DFT results

| Formula | Space group | System | Method | Work function [eV] | expt. |
|---|---|---|---|---|---|
| Ru3Ga | P63/mmc | (0001) surface, 4.3 Å film | GGA-PBE | 4.79 | - |
| InBi | - | (100) film, about 12 Å thick, with As for the outermost Bi | GGA-PBEsol | 4.26 | - |
| BaGa4Sn | P3m1 | (11-20) surface, 4.8 Å film | LDA | 3.59 | - |
| face-centered cubic La(001) slab | - | thickness t = 12.8 Å | LDA | 3.00 | La (P63/mmc): work function = 3.3 eV (thermal work function) |
| TaRu3 | Pm-3m | (111) surface, 6.7 Å film | GGA-PBEsol | 4.86 | - |
| PdAuSn2 | - | slab model of the (10-10) surface, about 15 Å thick, with antimony in place of the outermost tin | GGA-PBE | 4.60 | - |
| HfSeTe | - | neutral vacant Te site (Vac_Te) in a sheet, +4.8% in-plane biaxial strain, 36-atom supercell | WC | 4.69 | - |
| IrPtSi2(010) slab | P21/m | thickness t = 3.5 Å | GGA-PBEsol | 4.73 | - |
| WGeSi(100) slab | I4mm | thickness t = 4.9 Å | GGA-PBE | 4.74 | - |
| 1T-TaS2 | P-3m1 | freestanding sheet, N = 3 layers | r2SCAN+D3(BJ) | 5.13 | TaS2 (P-3m1): work function = 5.2 eV |
| SiO2 | - | slab model of the (110) surface, about 12 Å thick, with selenium in place of the outermost oxygen | GGA-PBEsol | 3.39 | - |
| PtGe2(010) slab | Pnnm | thickness t = 12.4 Å | GGA-PBEsol | 4.63 | - |